{"formula": "InGaTe5 (indium gallium telluride)", "sg": "I-4", "xc": "r2SCAN", "density [g/cm³]": 5.666, "mean distance to the nearest neighbour [Å]": 2.742, "lattice constant a [Å]": 8.192, "lattice constant c [Å]": 7.185, "mean distance from Ga to its 4 nearest neighbours [Å]": 2.666, "mean distance from In to its 4 nearest neighbours [Å]": 2.821}
{"formula": "C5Ge2Si3", "sg": "R3m", "xc": "r2SCAN", "density [g/cm³]": 4.295, "mean distance to the nearest neighbour [Å]": 1.811, "lattice constant a [Å]": 2.727, "lattice constant c [Å]": 52.15, "mean distance from the C site to its 4 nearest neighbours [Å]": 1.745}
{"formula": "K2CdThTe4", "sg": "P2/m", "xc": "r2SCAN", "density [g/cm³]": 5.289, "mean distance to the nearest neighbour [Å]": 3.188, "lattice constant a [Å]": 7.902, "lattice constant b [Å]": 4.530, "lattice constant c [Å]": 8.655, "β of the conventional cell [°]": 109.0}
{"formula": "Ag2ZnSiSe4", "sg": "Pmn2_1", "xc": "r2SCAN", "density [g/cm³]": 5.378, "mean distance to the nearest neighbour [Å]": 2.386, "lattice constant a [Å]": 7.756, "lattice constant b [Å]": 7.343, "lattice constant c [Å]": 6.778, "mean distance from Se to its 4 nearest neighbours [Å]": 2.519}
{"formula": "Sr4MgAsP7", "sg": "Cm", "xc": "r2SCAN", "density [g/cm³]": 3.390, "mean distance to the nearest neighbour [Å]": 2.482, "lattice constant a [Å]": 7.245, "lattice constant b [Å]": 12.34, "lattice constant c [Å]": 7.847, "β of the conventional cell [°]": 111.4}
{"formula": "In4N3Sb", "sg": "R3m", "xc": "r2SCAN", "density [g/cm³]": 6.472, "mean distance to the nearest neighbour [Å]": 2.244, "lattice constant a [Å]": 3.472, "lattice constant c [Å]": 45.92, "mean distance from the N site to its 4 nearest neighbours [Å]": 2.153}
{"formula": "intermetallic RhNi3Zn4", "sg": "P4/mmm", "xc": "PBEsol", "density [g/cm³]": 9.410, "mean distance to the nearest neighbour [Å]": 2.480, "lattice constant a [Å]": 4.069, "lattice constant c [Å]": 5.761, "mean distance from the Ni site to its 8 nearest neighbours [Å]": 2.484}
{"formula": "TaWS4 (tantalum tungsten sulfide)", "sg": "P-6m2", "xc": "r²SCAN+D3(BJ)", "density [g/cm³]": 7.357, "mean distance to the nearest neighbour [Å]": 2.434, "lattice constant a [Å]": 3.246, "lattice constant c [Å]": 12.19, "mean distance from the Ta site to its 6 nearest neighbours [Å]": 2.448}
{"formula": "AlPSe3", "sg": "C2/m", "xc": "rVV10", "density [g/cm³]": 3.736, "mean distance to the nearest neighbour [Å]": 2.406, "lattice constant a [Å]": 17.08, "lattice constant b [Å]": 3.524, "lattice constant c [Å]": 10.03, "β of the conventional cell [°]": 119.8}
{"formula": "Sn4PbGeS2Te4", "sg": "Cm", "xc": "PBEsol", "density [g/cm³]": 6.507, "mean distance to the nearest neighbour [Å]": 2.856, "lattice constant a [Å]": 22.02, "lattice constant b [Å]": 4.292, "lattice constant c [Å]": 7.636, "β of the conventional cell [°]": 109.9}
{"formula": "CsCu4S3", "sg": "P4/mmm", "xc": "r2SCAN", "density [g/cm³]": 5.317, "mean distance to the nearest neighbour [Å]": 2.474, "lattice constant a [Å]": 3.944, "lattice constant c [Å]": 9.699, "mean distance from the Cs site to its 20 nearest neighbours [Å]": 3.798, "experiment": "a = 3.975, c = 9.689 Å (X-ray diffraction)"}
{"formula": "Na2H2S", "sg": "C2/c", "xc": "r2SCAN", "density [g/cm³]": 1.823, "mean distance to the nearest neighbour [Å]": 1.939, "lattice constant a [Å]": 8.232, "lattice constant b [Å]": 4.659, "lattice constant c [Å]": 8.133, "β of the conventional cell [°]": 110.7}